Computed values

When BeHgS2 in R3m (+3.6% uniaxial strain along [0001]) is calculated with GW (G0W0 from PBE), the theoretical minimum direct band gap is 1.225 eV.
We ran PBEsol on hcp Zn in P63/mmc (remark: doubtful: the k-mesh, or the interpolation on it, may be too coarse) and found that its mean atomic volume is 14.0 Å3/atom. When Zn (P63/mmc) is measured, the volume is 15.21 Å³/atom (diffraction).
When TiNbC2 in P4/mmm is calculated with PBEsol, the mean atomic volume is 10.5 Å3/atom.
We ran PBE on ScYN2 in R3m and found that its elastic constant C33 is 210.9 GPa, its elastic constant C44 is 26.86 GPa, its ν_VRH is 0.371, its vL (polycrystal) is 6.450 km/s, its aggregate shear-wave velocity VS is 2.916 km/s and its Debye temperature from elastic constants is 385.4 K.
We ran r²SCAN on B2NAs in P-4m2 (+1% biaxial strain in the (001) plane) and found that its unit-cell edge length a is 3.021 Å, its unit-cell parameter c is 4.260 Å, its ρ_calc is 4.721 g/cm³, its mean nearest-neighbour (NN) spacing is 1.795 Å, its d_min(As–first shell) is 1.981 Å and its d_max from As to its first coordination shell is 1.981 Å.
When B1 MgS is calculated with LDA, the harmonic average of the effective mass of holes over crystal directions is 0.478 m0.
We ran PBEsol on TiNbMo2 in P2/m and found that its lowest Γ-point phonon frequency excluding acoustic modes (imaginary reported as negative) is 166.2 cm^-1, its λe-ph is 0.773 and its mean free path le of conduction electrons at room temperature is 3.974 nm.
When ordered Mg0.5Zn0.5O in P4/mmm is calculated with PBEsol, the harmonic average of the effective mass of holes over crystal directions is 0.741 m0, the Hill-averaged shear modulus GH is 96.02 GPa, the polycrystalline Young's modulus (Hill) is 243.2 GPa, the elastic constant C11 is 311.6 GPa and the elastic constant C12 is 85.57 GPa.
We ran HSE06@PBE on cubic Li3Sb (+1.8% shear, axes [001] and [110]) and found that its theoretical bandgap energy is 1.16 eV. In the lab, unstrained Li3Sb (β, Fm-3m) shows a band gap of 1.25 eV.
We ran PET-OMAD-S (machine-learned potential) on ScSe in P63/mmc (on the lattice of ScTe) and found that its incompressibility is 30 GPa.
We ran r²SCAN on ordered Ge0.25Si0.75 in P3m1 (-3% equibiaxial strain in (0001)) and found that its unit-cell edge length a is 3.750 Å, its unit-cell parameter c is 6.454 Å, its ρ_calc is 3.315 g/cm³, its mean nearest-neighbour (NN) spacing is 2.326 Å, its d_min(Ge–first shell) is 2.336 Å and its d_max from Ge to its first coordination shell is 2.400 Å.
When K2MoO4 in Fd-3m is calculated with PBEsol, the theoretical bandgap energy is 4.57 eV.